Calculated properties

DFT-r2SCAN run on orthorhombic TiNbO4 (Pmma, orthorhombic), uniaxial strain ∥ [010]: -1.5% finished: unit-cell edge length a = 3.888 Å, cell length b = 6.056 Å, cell length c = 9.229 Å, D_calc = 3.130 g/cm³, average distance from each atom to its closest neighbor = 1.892 Å, distance from niobium to the closest atom in its first coordination shell = 1.844 Å
DFT (LDA) run on SnMgO2 (P4/nmm) finished: volume = 14 Å3/atom
DFT-PBEsol run on tetragonal WGeSi (I4mm, tetragonal), shear strain of +3.38% between the [100] and [001] directions finished: density of states N(E) averaged over approximately EF ± 0.2 eV = 0.171 states/eV per atom, average electron speed at the Fermi level = 4.936 10⁵ m/s, strain energy per atom = 9.264 meV per atom, σ_shear = 6.179 GPa
GFN1-xTB (tight binding) run on B2NP (P-6m2) (remark: doubtful: it relaxed to a cell whose proportions differ from the given one's by over 8%) finished: modulus of rigidity (Hill average) = 18.13 GPa, Hill Young's modulus EH = 51.49 GPa, single-crystal elastic constant C11 = 402.6 GPa, single-crystal elastic constant C12 = 392.1 GPa, single-crystal elastic constant C13 = 12.01 GPa, single-crystal elastic constant C33 = 30.64 GPa
PET-OMAD-S (machine-learned potential) run on ZrAlC2 (P4/mmm) (remark: without LO-TO splitting) finished: maximum zone-center phonon frequency (no LO-TO splitting) = 678 cm-1
DFT-PBE run on SnGe2 (P6/mmm) finished: calculated band gap = 0.0 eV
DFT-PBE run on delafossite CuScO2 (R-3m, rhombohedral), pressurized to 6 GPa finished: volume = 13 Å3/atom; vs measured: CuScO2 (R-3m) at ambient pressure: volume 12.75 Å³/atom (diffraction)
PBE+D3 run on β-Sn3N4 (remark: without LO-TO splitting) finished: maximum zone-center phonon frequency (no LO-TO splitting) = 729 cm-1
DFT (LDA) run on trigonal Ni5CuSn6 (P-3m1, trigonal) finished: D_calc = 8.960 g/cm³, average distance from each atom to its closest neighbor = 2.523 Å, unit-cell edge length a = 3.919 Å, cell length c = 14.90 Å, average distance from the Ni site to its 8 nearest neighbors = 2.550 Å
DFT-r2SCAN run on monoclinic PtPd4CoSi3 (Pm, monoclinic) finished: density of states N(E) averaged over approximately EF ± 0.2 eV = 0.178 states/eV per atom, spin polarisation near the Fermi level = -22.27 %, maximum local spin moment = 1.544 μ_B
PBE0@PBE run on Mg2LaTe3F (P-6m2), +0.8% biaxial strain in the (0001) plane finished: calculated band gap = 3.3 eV
DFT (LDA) run on monoclinic LiSbZr2O6 (C2/m, monoclinic) finished: volume = 15 Å3/atom
DFT-PBEsol run on hexagonal AlN (P6_3/mmc, hexagonal), NiAs-type input structure (remark: doubtful) finished: signed birefringence (nε − nω) = 0.044
DFT (LDA) run on rutile MoO2, at 5 GPa, starting from the P-421m structure finished: magnetic moment per atom = 0.4 μ_B/atom
DFT-PBEsol run on orthorhombic IrMoO5 (Pmma, orthorhombic) (remark: without LO-TO splitting) finished: maximum zone-center phonon frequency (no LO-TO splitting) = 845 cm-1
HSE03 run on stishovite (SiO2) finished: calculated Eg^dir = 6.952 eV; vs measured: optical gap 8.75 eV (single crystal, 290 K, optical absorption threshold)